Calculated properties

* Pd8Au7In3(331) slab (Cmmm): r²SCAN (remark: on (331), next to Pd) barrier to splitting adsorbed H2 in r2SCAN 0.24 eV
* MgSc2Se4 (P6_122), ion: Mg, by: vacancy, directions: 1: a search for hops corrected in HSE06 (with a learned potential, which alone relaxed some or all structures) migration barrier for Mg by vacancies along the easiest path, by HSE06 0.38 eV
* Ta2Ga5Al (P-4m2), (112) surface: r²SCAN adsorption energy of whole CH4 in r2SCAN -0.15 eV
* SrCuN (Pnma): r²SCAN volume 17.7 Å³/atom [experiment: volume = 17.92 Å³/atom (diffraction)]
* Mg7Be15In2Te24 (P1), no spin: HSEsol formation energy -0.56 eV/atom
* Cr2CuB2 (I-4m2): r²SCAN shear modulus 164 GPa, Young's modulus 391 GPa
* Zr3Si2S (Pmmn): r²SCAN volume 17.7 Å³/atom
* NaTaTe2 (P2_1/m): r²SCAN+rVV10 formation energy -0.64 eV/atom
* Zr4PbC3 (P6_3/mmc): r²SCAN formation energy -0.92 eV/atom
* Ni2ZrSi (P6_3/mmc): r²SCAN density 7.16 g/cm³, cohesive energy 5.68 eV/atom, states at Fermi level 0.632 per eV per atom
* GaAsO4 (P2/c): r²SCAN density 4.27 g/cm³, energy above competing phases -56 meV/atom, cohesive energy 4.49 eV/atom [experiment: GaAsO4 (hexagonal, P3121): density = 4.2 g/cm³ (calculated from X-ray cell)]
* LiRhCdSn (R-3m): r²SCAN+rVV10 magnetic moment 0.00 μB/atom